{"formula": "orthorhombic CuGeO₃", "sg": "Pmma, orthorhombic", "case": "ε_[010] = -0.5%, uniaxial", "xc": "r2SCAN+D3(BJ)", "remark": "not the ground state", "unit cell dimension a [angstrom]": 8.265, "cell length b [angstrom]": 2.922, "unit-cell edge length c [angstrom]": 4.852, "ρ [g cm⁻³]": 5.220, "average nearest-neighbor distance [angstrom]": 1.787, "shortest bond length from O to its first coordination sphere [angstrom]": 1.743, "expt.": "CuGeO3 (orthorhombic uniform (undistorted) phase, Pmma): a = 4.81, b = 8.47, c = 2.941 Å (300 K, Pbmm setting, diffraction, on the paper's own axes); unstrained CuGeO3 (Pmma): density = 5.11 g/cm³"}
{"formula": "CuAl2AsS2", "sg": "I-4m2", "case": "on the lattice of CuGa2AsS2", "xc": "HSE06", "wavenumber of the lowest-lying optical phonon at the Brillouin zone centre (negative if imaginary) [cm⁻¹]": 80.18}
{"formula": "trigonal Pb₅S₄Se₂Sn", "sg": "P3̄m1, trigonal", "xc": "r2SCAN", "unit cell dimension a [angstrom]": 4.254, "unit-cell edge length c [angstrom]": 20.85, "ρ [g cm⁻³]": 7.324, "average nearest-neighbor distance [angstrom]": 2.997, "shortest bond length from Se to its first coordination sphere [angstrom]": 3.066, "longest Se bond length in the first coordination shell [angstrom]": 3.068}
{"formula": "orthorhombic CuPdZn₂", "sg": "Pmmn, orthorhombic", "xc": "HSE06", "bulk modulus B [GPa]": 126}
{"formula": "4H-Ag", "sg": "P63/mmc", "case": "-1% biaxial strain in the (0001) plane", "xc": "PET-OMAD-S (machine-learned potential)", "wavenumber of the lowest-lying optical phonon at the Brillouin zone centre (negative if imaginary) [cm⁻¹]": 57.98}
{"formula": "rhombohedral ordered Cd₀.₇₅Hg₀.₂₅Te", "sg": "R3m, rhombohedral", "case": "[11̄00] axis strained by +2.25%, remaining dimensions unchanged", "xc": "PET-OMat-S (machine-learned potential)", "strain-induced change in total energy [meV atom⁻¹]": 3.136, "uniaxial tensile stress (negative in compression) [GPa]": 1.218}
{"formula": "Zr6CuSi2", "sg": "P-62m", "xc": "r2SCAN", "ρ [g cm⁻³]": 6.273, "average nearest-neighbor distance [angstrom]": 2.773, "unit cell dimension a [angstrom]": 7.478, "unit-cell edge length c [angstrom]": 3.646, "avg. NN distance at the Cu site (6 neighbors) [angstrom]": 2.652}
{"formula": "LaWN3", "sg": "Pm", "xc": "PBEsol", "V/N [Å^3/atom]": 12.8}